Simulation summary

| compound | space group | experiment | theory | remark | result |
|---|---|---|---|---|---|
| PaPdBi | F-43m | - | r2SCAN+rVV10 | - | formation energy -0.41 eV/atom |
| Sr2TaN3 | Cmc21 | Sr2TaN3 (C2/c): volume = 17.68 Å³/atom (diffraction) | r2SCAN+rVV10 | - | volume 16.0 Å³/atom |
| Li3Ga4 | P-4m2 | - | DFT (PBEsol) | - | logarithmic mean energy of the phonons that couple 17.8 meV; product of λ and the phonons' mean square energy 166 meV² |
| Li3CoN2 | P-4m2 | - | DFT (r2SCAN) | - | largest atomic moment 2.25 μB; magnetisation 0.00 T; size of the spin polarisation at Fermi level 0.0 %; lead of parallel spins over the best other order -300 meV per magnetic atom |
| Ba3Tm2UO9 | C2/c | - | DFT (r2SCAN) | - | formation energy -3.56 eV/atom |
| KHS | R3m | - | DFT (r2SCAN) | - | net magnetic moment 0.00 μB/atom |
| KLuZnPo3 | Cmcm | - | hybrid DFT (HSE06) | - | calculated band gap 1.50 eV |
| ScZr2Sn | P4/mmm | - | DFT (r2SCAN) | - | formation energy -0.40 eV/atom |
| Sc2AsSe | P63/mmc | - | DFT (r2SCAN) | - | density 4.91 g/cm³; energy above competing phases -12 meV/atom; cohesive energy 5.13 eV/atom; states at Fermi level 0.53 per eV per atom |
| Mg2PI | R-3m | - | DFT (r2SCAN) | - | formation energy -0.90 eV/atom |
| TaNbS | P4/nmm | - | phonons alone in r2SCAN, at 300 K | - | mean free path of electrons at 300 K in r2SCAN 4.2 nm |
| CaAgPb | P-62m | - | PET-OMAD | - | rise of pressure for each kelvin at fixed volume and 300 K by a learned potential 4.37 MPa/K |
| Na3BaNiGe | P4/nmm | - | DFT (r2SCAN) | - | density 2.90 g/cm³; energy above competing phases 17 meV/atom; cohesive energy 2.56 eV/atom; states at Fermi level 0.49 per eV per atom |
| Li2MgO2 | P-3m1 | - | r2SCAN+rVV10 | - | density 2.79 g/cm³; energy above competing phases 30 meV/atom; cohesive energy 4.53 eV/atom |
| spinel Y2CdS4 | Fd-3m | - | DD-r2SCANH with spin-orbit coupling | - | calculated band gap 2.63 eV |
| SrB2S4 | Cc | - | DFT (r2SCAN) | - | net magnetic moment 0.00 μB/atom |
| NbOsB2 | Amm2 | - | time-dependent LDA | - | main peak of electron energy loss by TDDFT 25.8 eV |
| NbS2ICl | P-1 | - | derived from perturbation theory for the dielectric response (r2SCAN) | - | birefringence within the layers 0.221 |
| BaNdBi6 | Fm-3m | - | DFT (PBEsol) | - | rise of pressure for each kelvin at fixed volume and 300 K by PBEsol 3.61 MPa/K; adiabatic warming under pressure at 300 K by PBEsol 14.9 K/GPa |
| MgTeCl6 | R-3 | - | r2SCAN+rVV10 with independent particles and G0W0's gap, where absorption reaches 1 per μm | by direct transitions alone, 0.17 eV above the indirect gap | photon energy at which absorption reaches 1 per μm 5.49 eV |
| PtAl6 | P4/mmm | - | r2SCAN+rVV10 | - | volume 16.6 Å³/atom |
| Cs2Te2Br | I4/mmm | - | DFT (PBEsol) | - | formation energy -1.10 eV/atom |
| AgGaSiTe4 | I-4 | - | r2SCAN+rVV10 | - | volume 30.3 Å³/atom |
| LiTiN3 | C2/m | - | r2SCAN+D4 | - | calculated band gap 1.58 eV |